| Crystal | Symmetry | Case | Functional | Remark | Computed smallest direct gap [eV] | expt. |
|---|---|---|---|---|---|---|
| cubic strontium chloride | - | [110], [001] shear strain component = +2.25% | HSE06@PBE | - | 6.802 | unstrained SrCl2 (Fm-3m): band gap 7.5 eV |
| potassium magnesium hydride (K₂MgH₄) | I4/mmm | biaxially strained by +2.4% in the (001) plane | PBE+D3(BJ) | - | 4.004 | - |
| NaLaTi2O6 | P4/mmm | - | RPBE | - | 2.220 | - |
| tungsten molybdenum telluride (WMoTe₄) | - | sheet, biaxial in-plane strain ε = -1.2% | DFT-PBEsol | - | 1.208 | - |
| LuAP | R3c | - | LAK | - | 6.104 | - |
| TeMoO6 | P4/mbm | at 10 GPa | DFT-r2SCAN | - | 0.888 | - |
| Zr2N2ClBr | - | sheet | HSE06@PBE | - | 3.340 | - |
| gallium aluminum nitride (GaAlN₂) | P3m1 | -1.5% [112̄0] uniaxial strain | GW (G₀W₀@PBE) | - | 4.444 | - |
| InAlPAs | P3m1 | biaxially strained by -1.6% in the (0001) plane | GW (G₀W₀@LDA) | - | 0.850 | - |
| tantalum niobium vanadium oxide (Ta₂NbVO₁₀) | Pm | pressure: 4.5 GPa | DFT-HSE06 | - | 3.075 | - |
| YIn2N3 | P-3m1 | on the lattice of YSc2N3 | DFT-HSE06 | - | 2.286 | - |
| GeSi4C7 | P-6 | +0.75% shear strain between [11-20] and [1-100] | PBE+D3(BJ) | - | 0.272 | - |
| InGa₂P₂As | P3m1 | - | GW (G₀W₀@PBE) | - | 0.637 | - |
| SiGe | Imm2 | - | DFT-HSE06 | - | 0.993 | - |
| In₃Ga₂P₄As | R3m | +1.5% [0001] uniaxial strain | DFT-PBE | - | 0.209 | - |
| α-Hg₃S₂Cl₂ | - | pressure: 1 GPa | DFT-r2SCAN | - | 2.463 | Hg3S2Cl2 (I213) at ambient pressure: optical gap 3.2 eV |
| barium zirconium tin oxide (Ba₂ZrSnO₆) | Fm3̄m | - | B3LYP | - | 6.248 | BaZr0.5Sn0.5O3 (alloy, Pm-3m): band gap 4.2 eV (UV-vis diffuse reflectance at room temperature) |
| copper gallium aluminum oxide (Cu₂GaAlO₄) | P3̄m1 | - | DFT-r2SCAN | - | 2.530 | - |
| Cd₄Se₃Te | Cm | [010], [100] shear strain component = +3.38% | HSE06@PBE | - | 1.031 | - |
| Y₂Ti₂O₅Se₂ | I4/mmm | pressure: 4 GPa | DFT (LDA) | doubtful: the gap is so narrow that the bands may be crossed or inverted | 0.063 | - |
| wurtzite beryllium sulfide | - | - | DFT (LDA) | - | 4.962 | - |
| low-temperature lithium arsenate | - | - | HSE06@PBE | - | 6.286 | - |
| cesium bismuth tantalum chloride (Cs₄BiTaCl₁₂) | P3̄m1 | - | HSEsol | - | 2.368 | - |
| silver indium molybdate | I4̄ | pressure: 20 GPa | DFT-PBEsol | - | 0.610 | - |
| In5AlP6 | Cm | -1% uniaxial strain along [001] | DFT-PBEsol | - | 0.899 | - |
| MoO3-II | P21/m | - | rVV10 | - | 2.708 | MoO3 (orthorhombic alpha-MoO3, Pnma): smallest direct gap 3.2 eV (nanostructure, diffuse reflectance spectroscopy) |
| scandium zinc indium carbide (ScZnInC₂) | P4̄m2 | - | optB88-vdW | doubtful: the gap is so narrow that the bands may be crossed or inverted | 0.213 | - |
| rock-salt MgSe | Fm-3m | -0.75% uniaxial strain along [110] | HSE06@PBE | - | 3.363 | unstrained MgSe (zinc blende, F-43m): band gap 4.05 eV (300 K) |
| indium monoselenide | - | sheet, biaxial in-plane strain ε = +1% | DFT (LDA) | - | 1.965 | - |
| indium gallium aluminum oxide (InGaAl₂O₆) | R3 | - | mBJ | - | 4.957 | - |
| In4Se3S | P3m1 | - | DFT (LDA) | - | 0.235 | - |
| zirconium diselenide | P2₁/c | - | DFT-PBE | - | 0.721 | ZrSe2 (P-3m1): smallest direct gap 1.61 eV |